[PBEsol] In2Al3As5 [R3m], (11-20) surface, 8.3 Å film: electron affinity = 4.13 eV
[r2SCAN] CdBr2, Au_Cd in a sheet, 1 in 12: electron affinity = 5.81 eV
[revTPSS] vacancy-ordered double perovskite Cs2SnCl6 [Fm-3m, cubic], (111) face, 18.6 Å film: electron affinity = 3.78 eV
[PBE+D3(BJ)] zinc-blende GaP [F-43m, cubic], (110) face, 3.8 Å film: electron affinity = 3.75 eV [experimental value: electron affinity = 3.74 eV ((110) face, photoemission ionisation energy less the band gap)]
[HSE06@PBE] BiSbSeTe2 [R3m, rhombohedral], free-standing 2D crystal, 3 layers (remark: doubtful): electron affinity = 4.53 eV
[r2SCAN+D3(BJ)] Ga3AlN2P2 [Cm, monoclinic], (010) face, 8.8 Å film: electron affinity = 3.83 eV
[WC] zinc-blende CdSe [F-43m, cubic], (110) face, 13.2 Å film: electron affinity = 4.67 eV [experimental value: CdSe (P63mc): electron affinity = 4.95 eV (approximate value)]
[RPBE] Sc2PCl2I, Br_I in a sheet, 1 in 4: electron affinity = 3.58 eV